We ran PBEsol on Sr3HfSnO7 (I4mm) and found that its length of lattice vector a is 4.083 Å, its c lattice constant is 20.64 Å, its ρ is 6.484 g/cm³, its average nearest-neighbor distance is 2.166 Å, its shortest Sr–X distance (X in the first shell) is 2.378 Å and its longest center-to-vertex distance in the Sr coordination polyhedron is 2.897 Å. When cubic CsPbBr3 (Pm-3m) (+1% uniaxial strain along [110]) is calculated with GW (G₀W₀@PBE), the theoretical minimum direct band gap is 2.397 eV. When HgSnCO (R3m, #160) is calculated with PBE, the VRH shear modulus G is 45.61 GPa, the aggregate Young's modulus Y (VRH) is 118.4 GPa, the elastic stiffness coefficient c11 is 164.3 GPa, the elastic stiffness coefficient c12 is 58.64 GPa, the elastic stiffness coefficient c13 is 57.73 GPa and the elastic stiffness coefficient c33 is 208.9 GPa. When Ba2ZrTiO6 (Fm-3m, #225) (+1% uniaxial strain along [001]) is calculated with PBEsol, the ρ is 6.213 g/cm³, the average nearest-neighbor distance is 2.174 Å, the shortest Ti–X distance (X in the first shell) is 1.977 Å, the longest center-to-vertex distance in the Ti coordination polyhedron is 2.007 Å and the average transverse strain is -0.229 %. When RuNiSi2 (P4/mmm, #123) (at 3 GPa) is calculated with r²SCAN, the theoretical energy band gap is 0.00 eV. When NaCoZr2F11 (C2/m, #12) is calculated with PBEsol, the shortest F–X distance (X in the first shell) is 1.944 Å and the longest center-to-vertex distance in the F coordination polyhedron is 2.505 Å. When Ba2IrO4 (I4/mmm, #139) (+3% uniaxial strain along [100]) is calculated with PBE, the D(E) averaged from about 0.2 eV below to about 0.2 eV above E_F is 0.584 states/eV per atom, the energy relative to the unstrained structure is 4.556 meV atom⁻¹ and the σ_uniaxial (tensile > 0) is 3.212 GPa. When Ag is calculated with PBEsol, the D(E) averaged from about 0.2 eV below to about 0.2 eV above E_F is 0.263 states/eV per atom, the average Fermi velocity is 14.19 10⁵ m/s, the VRH shear modulus G is 34.84 GPa, the aggregate Young's modulus Y (VRH) is 95.23 GPa, the elastic stiffness coefficient c11 is 143.6 GPa and the elastic stiffness coefficient c12 is 106.7 GPa. In experiments on Ag (Fm-3m), the shear modulus is 30.3 GPa (fcc), the Young's modulus is 79 GPa (polycrystal, 291 K, worked, static or longitudinal vibrations), the C11 is 124 GPa (single crystal, 300 K) and the C12 is 90.7 GPa (fcc, single crystal, 298 K, adiabatic). We ran r²SCAN on Li3SbO4 (I4/mmm) and found that its theoretical minimum direct band gap is 2.916 eV. We ran PBEsol on TiGeSiO6 (P2, #3) (-2% uniaxial strain along [010]) and found that its average electron effective mass is 2.82 m₀. We ran PBEsol on BaAl2ZrO6 (P21/m, #11) (at 3 GPa) and found that its hole effective mass (harmonic mean over directions) is 1.386 m₀. When Sc2InYN4 (Cmmm) is calculated with PET-OMat-S (machine-learned potential), the VRH shear modulus G is 107.9 GPa and the aggregate Young's modulus Y (VRH) is 266.4 GPa. When ordered W0.5Mo0.5O3 (Pmc21, #26) (+1% biaxial strain in the (001) plane) is calculated with rev-vdW-DF2, the theoretical minimum direct band gap is 2.446 eV. When Ti8Al2C3N3 (P-3m1, #164) is calculated with PW91 (remark: doubtful: the average over energy may be far from the value at the Fermi level itself, and can even change the other way), the D(E) averaged from about 0.4 eV below to about 0.4 eV above E_F is 0.449 states/eV per atom. We ran r²SCAN on YScN2 (P4/mmm) and found that its theoretical energy band gap is 0.44 eV. We ran LAK on ordered In0.25Ga0.75P (R3m, #160) (remark: doubtful: it includes the strain energy of another functional's geometry) and found that its E_form is -0.51 eV per atom. We ran WC on RuMnCoSi (F-43m, #216) and found that its D(E) averaged from about 0.2 eV below to about 0.2 eV above E_F is 0.520 states/eV per atom, its average Fermi velocity is 1.754 10⁵ m/s, its spin polarisation near the Fermi level is 97.45 % and its largest single-site spin moment (m_max) is 2.880 μB. We ran PBE+U on NaLuO2 (R-3m, #166) and found that its theoretical energy band gap is 3.57 eV. When GeSi13 (R3m, #160) is calculated with GFN1-xTB (tight binding), the average electron effective mass is 0.35 m₀. We ran HSE06@PBE on W2S3Se (P21/m) and found that its theoretical energy band gap is 1.41 eV. When PdNiGeSi (P4mm, #99) (-1.6% biaxial strain in the (100) plane) is calculated with PBEsol, the atomic volume is 13.3 A^3/atom. We ran PBE+D3(BJ) on ordered AlAs0.5Sb0.5 (Pmn21, #31) (-4.5% uniaxial strain along [010]) and found that its average electron effective mass is 0.33 m₀. When SnBi2Sb2Te7 (P3m1, #156) (+1.6% biaxial strain in the (0001) plane) is calculated with GLLB-SC, the theoretical minimum direct band gap is 0.361 eV. We ran PBEsol on ScAlN2 (P3m1) (remark: without LO-TO splitting) and found that its highest phonon wavenumber at q = 0 (without LO–TO splitting) is 662 cm⁻¹. We ran r²SCAN on ordered In0.5Al0.5Sb (R3m, #160) (-2% uniaxial strain along [0001]) and found that its theoretical energy band gap is 0.78 eV. We ran PBE on SrMgTi2O6 (P4mm, #99) (remark: doubtful) and found that its hole effective mass (harmonic mean over directions) is 1.618 m₀. When SrPbTi2O6 (Pmm2) is calculated with PBE (remark: doubtful), the hole effective mass (harmonic mean over directions) is 1.455 m₀. We ran MACE-MPA-0 (machine-learned potential) on trigonal K2GeF6 (on the lattice of K2IrF6) (remark: without LO-TO splitting) and found that its highest phonon wavenumber at q = 0 (without LO–TO splitting) is 548 cm⁻¹. Experiment gives unstrained K2GeF6 (P-3m1) a highest zone-centre phonon of 630 cm⁻¹ (powder, Raman). When Re3VS5Se3 (P3m1, #156) is calculated with optB86b-vdW, the D(E) averaged from about 0.4 eV below to about 0.4 eV above E_F is 0.759 states/eV per atom and the largest single-site spin moment (m_max) is 0.001 μB. We ran MACE-MPA-0 (machine-learned potential) on Ni4CuAl5 (P-6m2, #187) (remark: without LO-TO splitting) and found that its highest phonon wavenumber at q = 0 (without LO–TO splitting) is 344 cm⁻¹. When Hf3Nb3SnSb (R3, #146) is calculated with r²SCAN (remark: doubtful: it includes the strain energy of another functional's geometry), the E_form is -0.25 eV per atom. When SrC2N2Te2 (C2/c, #15) is calculated with PBEsol+D3(BJ), the theoretical energy band gap is 2.30 eV.